Computed values

Calculations on KLiBi2O6 (R3m) with GGA-PBE (remark: without LO-TO splitting) yield an ω_max(Γ) of 563 1/cm.
With Tersoff (force field), we obtain for SiGe (Cm) (at 1.5 GPa) (remark: without LO-TO splitting) an ω_max(Γ) of 522 1/cm. As measured, Si0.5Ge0.5 (diamond-type random alloy, Fd-3m) has a highest zone-centre phonon of 490 cm⁻¹ (film, 300 K, Raman scattering).
Calculations on MgO (Fm-3m) (+2.4% (111) biaxial strain) with GGA-PBE (remark: without LO-TO splitting) yield an ω_max(Γ) of 335 1/cm. When unstrained MgO (rocksalt, Fm-3m) is measured, the highest zone-centre phonon is 396 cm⁻¹ (single crystal, 300 K, infrared spectroscopic ellipsometry).
Calculations on ordered Sn0.25Si0.25Ge0.5 (P-4m2) (+1.2% uniaxial strain parallel to [001]) with PET-MAD-S 1.6 (machine-learned potential) (remark: without LO-TO splitting) yield an ω_max(Γ) of 376 1/cm.
Calculations on GaAlN2 (P3m1) (+1.6% biaxial strain in the (0001) plane) with GGA-PBEsol (remark: without LO-TO splitting) yield an ω_max(Γ) of 752 1/cm.
With PET-OMAD-S (machine-learned potential), we obtain for a two-dimensional (2D) nanosheet of GeBiSbTe4 (remark: without LO-TO splitting) an ω_max(Γ) of 176 1/cm.
Calculations on MgHg2STe2 (P3m1) with MACE-MPA-0 (machine-learned potential) (remark: without LO-TO splitting) yield an ω_max(Γ) of 305 1/cm.
Calculations on ZrZn2Al (P4/mmm) with MACE-MPA-0 (machine-learned potential) (remark: without LO-TO splitting) yield an ω_max(Γ) of 284 1/cm.
With revPBE+D3(BJ), we obtain for SrHgPBr (Pmm2) (remark: without LO-TO splitting) an ω_max(Γ) of 320 1/cm.
With GGA-PBEsol, we obtain for Ga3AsSb2 (I-4m2) (+1.2% uniaxial strain along [001]) (remark: without LO-TO splitting) an ω_max(Γ) of 237 1/cm.
With GGA-PBEsol, we obtain for ZnSiN2 (P3m1) (+1.2% biaxial strain in the (0001) plane) (remark: without LO-TO splitting) an ω_max(Γ) of 986 1/cm.
Calculations on nitratine (NaNO3) (R-3c) (at 2 GPa) with PET-OMat-S (machine-learned potential) (remark: without LO-TO splitting) yield an ω_max(Γ) of 1389 1/cm. In the lab, NaNO3 (R-3c) shows a highest zone-centre phonon of 1384 cm⁻¹ (powder, film, micro-Raman).